DFT results

In4S3Te3 (space group C2/m), (100) plane strained biaxially by +2% | rVV10 | energy relative to the unstrained cell: 4.671 meV/atom | mean in-plane stress, positive in tension: 1.255 GPa
SrNaIn2 (space group Fm-3m), -2.4% strain along [110], no Poisson relaxation | DFT-PBE | density of states within about 0.2 eV of the Fermi level: 0.517 states/eV per atom | mean Fermi velocity: 7.907 10⁵ m/s | energy relative to the unstrained cell: 2.395 meV/atom | uniaxial stress, positive in tension: -1.132 GPa
Hf3SiO8 (space group P-43m) | PBEsol+U | calculated smallest direct gap: 4.315 eV
paraelectric SbSI | rev-vdW-DF2 | volume: 30.1 Å³ per atom; vs measured: volume = 29.73 Å³/atom (diffraction)
LaPd2As2 (space group P4/mmm) | PBE+U | calculated band gap: 0.00 eV; vs measured: LaPd2As2 (ThCr2Si2 type, collapsed tetragonal, I4/mmm): band gap = 0 eV (a metal, no gap)
MnP-type FeAs (space group Pnma) | DFT (LDA) (remark: doubtful: the smearing may have much effect on the result) | largest spin moment on one atom: 0.841 μB; vs measured: ordered moment = 0.5 μB (MnP type, for Fe, double-helical spin order)
Cd3Zn3C2Se2 (space group Cmm2) | PET-MAD-S 1.6 (machine-learned potential) (remark: without LO-TO splitting) | highest zone-center phonon: 673 cm⁻¹
Ge7Si (space group P3m1) | r²SCAN+rVV10 | calculated smallest direct gap: 0.345 eV
FeB-type TiSi (space group Pnma) | DFT-PBE | lattice constant a: 6.534 Å | lattice constant b: 3.647 Å | lattice constant c: 5.006 Å | density: 4.230 g/cm³ | mean distance to the nearest neighbour: 2.486 Å | shortest distance from Si to its first shell of neighbours: 2.406 Å; vs measured: a = 6.55, b = 3.64, c = 4.99 Å (published cell of synthetic TiSi, on the paper's own axes), density = 4.34 g/cm³ (orthorhombic, printed as specific gravity)
NiSi2 (space group Fm-3m) | DFT (LDA) | lowest optical phonon at the zone centre (negative if imaginary): 314.3 cm⁻¹
BiMnO3 (space group P4mm) | rev-vdW-DF2 | spin polarisation near the Fermi level: 24.18 % | largest spin moment on one atom: 3.480 μB | energy relative to the R3m structure: 19.76 meV/atom; vs measured: BiMnO3 (monoclinic perovskite, C2): ordered moment = 3.2 μB (for Mn, 20 K, neutron powder diffraction)
TaNbP2 (space group Pmm2), (010) plane strained biaxially by -1.5% | DFT (LDA) | calculated band gap: 0.00 eV
anti-CdI2-type CTa2 | DFT-PBE | density of states within about 0.2 eV of the Fermi level: 0.229 states/eV per atom | mean Fermi velocity: 4.565 10⁵ m/s
Sn3Sb5 (space group P4mm) | PET-MAD-S 1.6 (machine-learned potential) | shear modulus (Hill average): 17.60 GPa | Young's modulus (Hill average): 45.48 GPa
Li2SnWO6 (space group R3) | DFT-r2SCAN | calculated smallest direct gap: 3.496 eV
Nb2O5 (space group P21/m), under uniaxial strain of -2.4% in the [100] direction | optB88-vdW | hole mass (harmonic mean over directions): 2.944 m_e
Nb3VSe4Te4 (space group P3m1), (10-10) plane strained biaxially by +1% | DFT-PBE (remark: doubtful) | density of states within about 0.4 eV of the Fermi level: 0.702 states/eV per atom | spin polarisation near the Fermi level: -3.35 %
Cd3ZnSe4 (space group P21) | DFT-r2SCAN | formation energy: -0.77 eV per atom
Ag2PbSnS4 (space group C2/m) | DFT-PBEsol | shortest distance from Ag to its first shell of neighbours: 2.630 Å | longest distance from Ag to its first shell of neighbours: 2.727 Å
Mn2Co2N (space group Cmmm), +3% [010]/[100] shear strain | DFT-PBEsol (remark: doubtful: the cell may not be fully relaxed) | density of states within about 0.2 eV of the Fermi level: 0.726 states/eV per atom | spin polarisation near the Fermi level: 38.48 % | energy relative to the unstrained cell: 2.663 meV/atom | shear stress: 2.902 GPa
NiPtGeSi (space group Pm) | MACE-MPA-0 (machine-learned potential) | volume: 14.5 Å³ per atom
Mn3NiCu2Al6 (space group P2/m) | SevenNet-0 (machine-learned potential) | bulk modulus: 109 GPa
GeSiO4 (space group Cmmm), under uniaxial strain of +3% in the [100] direction | DFT-r2SCAN | calculated band gap: 3.82 eV
B2NP (space group R3m), under uniaxial strain of +2.4% in the [0001] direction | GFN1-xTB (tight binding) | lowest optical phonon at the zone centre (negative if imaginary): 285.3 cm⁻¹